DFT results

Task: estimate the MACE-MPA-0 (machine-learned potential) result for Ti3CoPt2Si3 [P3m1, No. 156].
Answer: mean atomic volume 16.5 A^3/atom

Task: estimate the PET-OMat-S (machine-learned potential) result for Cu6InSn [P-6m2, No. 187] (-0.75% (0001) biaxial strain).
Answer: mean atomic volume 14.2 A^3/atom

Q: What does optB88-vdW give for MgZn7S7Se [P3m1, No. 156]?
A: The mean atomic volume is 21.2 A^3/atom.

Q: What does vdW-DF2 give for Mo2SSe3 [Cm, No. 8] (under 1 GPa)?
A: The mean atomic volume is 22.6 A^3/atom.

Task: estimate the HSE06+D3 result for HfSn2S2Se4 [Cm, No. 8] (+1.6% [010] uniaxial strain).
Answer: mean atomic volume 25.7 A^3/atom

Task: estimate the LDA result for GaBN2 [P-6m2, No. 187] (under 3 GPa).
Answer: mean atomic volume 11.2 A^3/atom

Q: What does LDA give for B4SbAs3 [P-43m, No. 215]?
A: The mean atomic volume is 14.3 A^3/atom.

Q: What does HISS+SOC give for TaV2Ni6Hg3 [Cmmm, No. 65]?
A: The mean atomic volume is 13.7 A^3/atom.

Task: estimate the PET-OMat-S (machine-learned potential) result for Hf2Ru3Ni4 [C2/m, No. 12].
Answer: mean atomic volume 14.3 A^3/atom

Task: estimate the PBEsol result for TaMoSi [P-62m, No. 189].
Answer: mean atomic volume 15.1 A^3/atom

Task: estimate the PET-MAD-S 1.6 (machine-learned potential) result for Ca2SnO4 [Pbam, No. 55] (+3% (100) biaxial strain).
Answer: mean atomic volume 13.6 A^3/atom
In the lab, unstrained Ca2SnO4 (Pbam) shows a volume of 13.02 Å³/atom (diffraction).

Task: estimate the PET-OMAD-S (machine-learned potential) result for Mg2GeSiN4 [I-4, No. 82].
Answer: mean atomic volume 11.2 A^3/atom

Q: What does PBEsol give for In2Al5P6As [R3m, No. 160] (+1.5% (11-20) biaxial strain)?
A: The mean atomic volume is 22.6 A^3/atom.

Task: estimate the r2SCAN result for Sr3GeO [Pnma, No. 62] (+0.75% (001) biaxial strain).
Answer: mean atomic volume 26.2 A^3/atom
In the lab, unstrained Sr3GeO (Pnma) shows a volume of 25.73 Å³/atom (diffraction).

Q: What does PBEsol give for Pd2AuCuSn4 [P-3m1, No. 164]?
A: The mean atomic volume is 19.9 A^3/atom.

Q: What does MACE-MPA-0 (machine-learned potential) give for Rb6OSe2 [P-3m1, No. 164]?
A: The mean atomic volume is 34.3 A^3/atom.

Q: What does HSE06 give for D8m W5Si3 (+0.8% (110) biaxial strain)?
A: The mean atomic volume is 14.4 A^3/atom.

Q: What does AM05 give for LiCu3ZrTe4 [P-43m, No. 215]?
A: The mean atomic volume is 25.5 A^3/atom.

Q: What does HSE06 give for Pb2Cr3As2O2 [I-4m2, No. 119] (-2% (001) biaxial strain) (remark: doubtful)?
A: The mean atomic volume is 17.4 A^3/atom.

Q: What does PBEsol give for Au4Cu [I4/mmm, No. 139]?
A: The mean atomic volume is 15.9 A^3/atom.

Task: estimate the SevenNet-l3i5+D3(BJ) (machine-learned potential) result for C3H5AuIN [P21/m, No. 11] (remark: doubtful: it relaxed to a cell whose proportions differ from the given one's by over 8%).
Answer: mean atomic volume 13.1 A^3/atom

Q: What does HSE06 give for β-FeSi2?
A: The mean atomic volume is 12.0 A^3/atom.
Measurements on FeSi2 (Cmce) find a volume of 12.54 Å³/atom (diffraction).

Task: estimate the GAM result for Y4NO3 [Pm-3m, No. 221].
Answer: mean atomic volume 14.5 A^3/atom

Task: estimate the r2SCAN+rVV10 result for Sc3Ni2Cu [P-3m1, No. 164].
Answer: mean atomic volume 15.9 A^3/atom